Simulation summary

Ta (Im3̄m, #229) / HSEsol / lattice constant a 3.280 Å; vs experiment: a = 3.3 Å (bcc, bulk)
pyrite-type NiSe₂ / PBE0 / theoretical least direct gap 2.61 eV
chalcopyrite AgAlTe₂ / B3LYP / lattice constant a 6.500 Å / lattice constant c 12.277 Å; vs experiment: a = 6.309, c = 11.85 Å (chalcopyrite, 298 K)
zinc-blende GaP / r2SCAN0 / highest phonon at Γ with LO-TO splitting 412 cm⁻¹ / LO phonon at Γ 412 cm⁻¹; vs experiment: zone-centre LO phonon 12.08 THz
Pb₅S₂I₆ (C2/m, #12) / DFT-r2SCAN / cohesive energy 2.85 eV per atom
cassiterite (SnO₂) / HSE06+D3 / isotropic shear modulus 103 GPa / isotropic Young's modulus 267 GPa / isotropic Poisson's ratio 0.300 / elastic constant C11 270 GPa / elastic constant C12 190 GPa / elastic constant C13 163 GPa; vs experiment: shear modulus 101.7 GPa, Young's modulus 263 GPa (298 K), Poisson's ratio 0.29 (298 K), C11 261.7 GPa (single crystal), C12 177.2 GPa (cassiterite (rutile structure), 298 K), C13 155.5 GPa (single crystal)
NaCl-type TmTe, 4f in valence / B3LYP / bulk modulus 35 GPa; vs experiment: bulk modulus 46 GPa
rock-salt KBr (Fm-3m) / DFT-r2SCAN (remark: without LO-TO splitting) / highest zone-center phonon frequency 116 cm-1; vs experiment: KBr (Fm-3m): highest zone-centre phonon 115 cm⁻¹ (film, far-infrared transmission)
pyrochlore Sn₂Ta₂O₇ / HSE06, corrected for spin-orbit coupling / theoretical band gap 2.3 eV
GdIn3 (Pm-3m) / HSE06+D3 / formation energy -0.6 eV/atom
Sr2CaWO6 (P21/c), on the r2SCAN structure / DD-RSH-CAM with spin-orbit coupling / theoretical least direct gap 6.04 eV; vs experiment: band gap 3.6 eV (powder, diffuse reflectance)
orthorhombic perovskite SrZrO₃ (Pnma, #62) / LAK / volume 14 Å³/atom; vs experiment: volume 13.79 Å³/atom (diffraction)
CsCl-type MgAg / r2SCAN+D4 / bulk modulus 73 GPa; vs experiment: bulk modulus 67.6 GPa (beta', single crystal, 150 K, from single-crystal elastic constants)
B20 CoSi (P213) / B3LYP / elastic constant C33 321 GPa / elastic constant C44 121 GPa / elastic constant C66 121 GPa; vs experiment: C44 118.5 GPa (single crystal, 6.5 K, sound velocities)
Zr₂Ga (I4/mcm, #140) / HSE06+D3 / formation energy -0.6 eV/atom; vs experiment: formation enthalpy -160 kJ/mol, or -0.553 eV per atom (give or take 0.022, by direct synthesis calorimetry)
Bi2Hg3S2Cl8 (C2/m) / HSE06, corrected for spin-orbit coupling / theoretical band gap 3.5 eV; vs experiment: band gap 3.26 eV (optical measurement)
KF (Fm3̄m, #225) / PBE+D3 / elastic constant C33 70.5 GPa / elastic constant C44 12.9 GPa / elastic constant C66 12.9 GPa; vs experiment: C44 12.5 GPa (rocksalt)
Tl₂O (R3̄m, #166) / DFT-HSE06 / formation energy -0.5 eV/atom; vs experiment: formation enthalpy -43.18 kcal/mol, or -0.6242 eV/atom (298 K)
bcc V / revPBE+D3 / volume 13 Å³/atom; vs experiment: volume 13.78 Å³/atom (diffraction)
orthorhombic Bi₂S₃ / r2SCANh / static dielectric constant 64; vs experiment: static permittivity 100 (single crystal)
cubic perovskite BaIrO₃ / DFT-HSE06 / spin moment of Ir 0.46 μB
FeGa3 (P42/mnm) / MS2 / longitudinal speed of sound 5.54 km/s / transverse speed of sound 3.24 km/s / Debye temperature 428 K; vs experiment: Debye temperature 382 K (single crystal, calorimetric, T^3 term of heat capacity below 3 K)
half-Heusler ZrCoSb / vdW-DF3-opt2 / formation energy -0.8 eV/atom
BaV₂O₆·H₂O (P2₁2₁2₁, #19) / PBE0, Reuss's bound, as under hydrostatic pressure / bulk modulus 26 GPa
monoclinic Cu₂GeS₃ / BLYP / isotropic shear modulus 31.1 GPa / isotropic Young's modulus 79.3 GPa / isotropic Poisson's ratio 0.273 / elastic constant C11 111 GPa / elastic constant C12 36.2 GPa / elastic constant C13 29.5 GPa
Bi2Fe4O9 (Pbam) / rVV10 / lattice constant a 8.013 Å / lattice constant b 8.577 Å / lattice constant c 6.035 Å; vs experiment: a = 7.975, b = 8.441, c = 6.004 Å (orthorhombic Pbam, 200 K, neutron powder diffraction, on the paper's own axes)
thorianite (ThO₂), with r2SCAN cell and atomic positions / DD-RSH-CAM with spin-orbit coupling / theoretical least direct gap 7.36 eV; vs experiment: band gap 5.4 eV (fluorite (cubic), single crystal, spectroscopic ellipsometry)
C15 YIr₂ (Fd3̄m, #227) / DFT-HSE06 / volume 18 Å³/atom; vs experiment: volume 17.75 Å³/atom (diffraction)
hcp Sc (P63/mmc) / PBE0 / net magnetic moment 0.7 μB/atom
quartz-type GaAsO₄ / DFT-r2SCAN / formation energy -1.6 eV/atom; vs experiment: formation enthalpy -240.6 kcal/mol (298 K)
clinopyroxene CaMgSi₂O₆ / AM05 / theoretical least direct gap 5.14 eV
low-temperature GeS₂ (Fdd2, #43) / B3LYP (remark: it relaxed far from the starting structure) / formation energy -0.4 eV/atom; vs experiment: GeS2 (P21/c): formation enthalpy -125 kJ/mol (at 298 K, by fluorine bomb calorimetry)